Simulation summary

Formula	Symmetry	System	Method	Remark	top zone-centre optical mode [1/cm]	observed
Ag<sub>2</sub>ClI	R-3m, No. 166	-	PET-OMat-S (machine-learned potential)	without LO-TO splitting	139	-
Al5P4Bi	I-4	-	PET-OMat-S (machine-learned potential)	without LO-TO splitting	413	-
SnPbO<sub>3</sub> (tin lead oxide)	Amm2, No. 38	at the lattice parameters of SnGeO<sub>3</sub>	MACE-MPA-0 (machine-learned potential)	without LO-TO splitting	732	-
InGaAlP3	Imm2	+2% biaxial strain in the (001) plane	DFT-PBE	without LO-TO splitting	401	-
Zn<sub>4</sub>SnSiO<sub>8</sub>	C2/m, No. 12	-	SevenNet-0 (machine-learned potential)	without LO-TO splitting	641	-
SrAl<sub>2</sub>TiO<sub>6</sub> (strontium aluminum titanium oxide)	P4/mmm, No. 123	-	rigid-ion Morse (force field)	without LO-TO splitting	858	-
CsCu<sub>2</sub>I<sub>3</sub> (cesium copper iodide)	Cmcm, No. 63	-	WC	without LO-TO splitting	168	-
Ga<sub>5</sub>P<sub>3</sub>As<sub>2</sub>	R3m, No. 160	-	PET-OMat-S (machine-learned potential)	without LO-TO splitting	362	-
GaSb3N4	P-43m	-	DFT-r2SCAN	without LO-TO splitting	458	-
ZrAgGe	I4/mmm	-	PET-OMat-S (machine-learned potential)	without LO-TO splitting	211	-
AlBNSb	R3m, No. 160	-	PBE+D3(BJ)	without LO-TO splitting	803	-
CsCl-type CoAl	-	at 6 GPa	AM05	without LO-TO splitting	368	-
Pb<sub>2</sub>HfTiO<sub>6</sub> (lead hafnium titanium oxide)	Pmm2, No. 25	ε<sub>biax</sub> = -0.5% in the (001) plane	PET-MAD-S 1.6 (machine-learned potential)	without LO-TO splitting	723	-
LiGa3	Pm-3m	on the lattice of LiAl3	DFT-r2SCAN	without LO-TO splitting	317	-
Sc<sub>2</sub>O<sub>3</sub> (scandium oxide)	R-3c, No. 167	-	PET-OMat-S (machine-learned potential)	without LO-TO splitting	623	Sc2O3 (Ia-3): highest zone-centre phonon 669 cm⁻¹ (powder, Raman)
intermetallic NbRuCo<sub>2</sub>	Pmm2, No. 25	-	PET-OMat-S (machine-learned potential)	without LO-TO splitting	238	-